Computed values

## (10-10) AlZr6As2 surface (P-62m), 6.3 Å thick layer
HISS results
work function Φ: 3.62 eV

## Sn2InAg5Au4 (P3m1), neutral V_Au (site 1 of 4), calculated in a cell of 48 atoms
PBEsol results
density of electronic states g(E) within roughly 0.4 eV on either side of the Fermi level: 0.307 states/eV per atom

## NbZrHfS6 (P312), nanosheet, thickness of 4 layers
r2SCAN+D3(BJ) results
density of electronic states g(E) within roughly 0.2 eV on either side of the Fermi level: 0.486 states/eV per atom

## V2TaNb2C5 (C2/m)
PET-OMat-S (machine-learned potential) results
remark: without LO-TO splitting
top zone-centre optical mode: 743 cm-1

## TaHfSe2Te2 (C2/m), nanosheet, thickness of 2 layers
HISS results
work function Φ: 4.58 eV

## TiSn3S4Se4 (C2), neutral Se vacancy (site 1 of 2), 24-atom cell, from the pure elements
PBEsol results
E_f: 0.83 eV

## HgGeTe (P3m1), neutral V_Hg, supercell size: 27 atoms, reference: pure elements
r2SCAN+SOC results
remark: doubtful: it includes the strain energy of another functional's geometry
E_f: 0.12 eV

## (11-20) HgCaBr2 surface (R-3m), 4.1 Å thick layer
PBEsol results
E_vac − E_CBM: 2.61 eV

## (110) cobalt phosphosulfide surface (Pmn2_1), 13.3 Å thick layer
HISS results
E_vac − E_CBM: 4.61 eV

## thorium(IV) nitride (R-3m)
MS-PBEl results
theoretical widest DOS gap near the Fermi level EF: 1.622 eV
theoretical energy gap between occupied and unoccupied states: 1.622 eV
experiment: band gap = 1.7 eV

## Pd5InGe (P4/mmm), Cu substituting for Pd (12-fold site), 1 in 20
PBEsol results
substitution energy E_sub: 0.31 eV

## (100) AlTiZrSc surface (P4/nmm), 4.2 Å thick layer
r2SCAN results
work function Φ: 3.26 eV

## AlInP2 (P-4m2), neutral P_In, supercell size: 32 atoms, reference: pure elements
LDA results
remark: doubtful: it includes the strain energy of another functional's geometry
E_f: 2.25 eV

## monoclinic arsenic tritelluride, Rh_As (3-fold site), substitution level 1/12
LDA results
remark: doubtful
theoretical widest DOS gap near the Fermi level EF: 0.342 eV
theoretical energy gap between occupied and unoccupied states: 0.342 eV
experiment: undoped As2Te3 (monoclinic, C2/m): band gap = 1.0 eV (0 K)

## Pt2PdGe (Fmmm), Sn substituting for Ge, 1 in 8
PBEsol results
density of electronic states g(E) within roughly 0.4 eV on either side of the Fermi level: 0.337 states/eV per atom

## (001) PbBrI surface (Pnma), 10.6 Å thick layer
HSEsol results
theoretical lowest direct bandgap: 3.137 eV

## MgH4O2I2 (C2/m), Se substituting for I, 1 in 6
BEEF-vdW results
net spin magnetisation per cell: 1 μ_B
largest single-site spin moment (m_max): 0.518 μ_B

## TiVO4 (I41md), (110) surface, 11.4 Å film
r2SCAN+D3(BJ) results
remark: doubtful: it includes the strain energy of another functional's geometry
specific surface energy: 0.97 J/m2

## TaZn3 (P63/mmc), (0001) surface, 11.1 Å film
PBEsol results
density of electronic states g(E) within roughly 0.2 eV on either side of the Fermi level: 0.652 states/eV per atom

## Pt3HfSe5Te3 (P3m1)
MS0 results
density of electronic states g(E) within roughly 0.4 eV on either side of the Fermi level: 0.273 states/eV per atom

## RhAgRb2Cl6, film with its surfaces parallel to the (10-10) planes, slab thickness of about 12 Å, indexed in the ordered cell, Rb atoms nearest the surface replaced with Cs
r2SCAN results
IP: 4.93 eV

## (11-20) NiLaGe surface (P6_3/mmc), 4.1 Å thick layer
HSE06 results
theoretical electronic band gap: 0.00 eV

## CsRb2Ag3Bi2 (R-3m), neutral H interstitial, 32-atom cell, from the pure elements
r2SCAN+SOC results
remark: doubtful: it includes the strain energy of another functional's geometry
E_f: 0.91 eV

## Sr2Bi2O2S3 (C2/m)
r2SCAN results
electron effective mass m*: 0.42 mₑ